DFT results

orthorhombic HfZr6In in Amm2 by HSE06 -> computed energy band gap 0.0 eV
triclinic Ba2OHI in P-1, P-1 chemical order, 43% hetero-pairs by PBEsol+D3(BJ) -> computed energy band gap 3.3 eV
orthorhombic Mn2HfTeO8 in Cmmm, collinear AFM, moments changing sign from one (001) plane to the next by ωB97X -> computed energy band gap 7.8 eV
cubic Ir7Sn in Fm-3m, +0.8% [110] uniaxial strain by PBEsol -> computed energy band gap 0.0 eV
monoclinic Cs2InSb in P2_1/m, +0.5% [010] uniaxial strain by PBEsol -> computed energy band gap 0.3 eV
cubic BaSiBr6 in Fm-3m by RS-DDH -> computed energy band gap 4.1 eV
hexagonal Xe in P6_3/mmc, under 6 GPa pressure by DD-RSH-CAM -> computed energy band gap 9.3 eV; vs experimental value: Xe (solid, Fm-3m) at ambient pressure: band gap = 9.33 eV
orthorhombic CdP2, +2% (100) biaxial strain, out-of-plane dimension fixed by HSE06 -> computed energy band gap 2.1 eV; vs experimental value: unstrained CdP2 (P43212): band gap = 2.02 eV (single crystal, 293 K)